We ran HSE on Ti3SiB in Cmcm, No. 63 (under 6 GPa) and found that its mean atomic volume is 14 Å³/atom.

When La2Cu2Mg in Immm, No. 71 is calculated with r²SCAN, the mean atomic volume is 24 Å³/atom. In experiments on La2Cu2Mg (P4/mbm), the volume is 24.86 Å³/atom (diffraction).

We ran MS0 on LuBr3 in P63/m, No. 176 and found that its mean atomic volume is 36 Å³/atom.

When KSrGeO3F in P-6m2, No. 187 is calculated with SevenNet-0 (machine-learned potential), the mean atomic volume is 20 Å³/atom.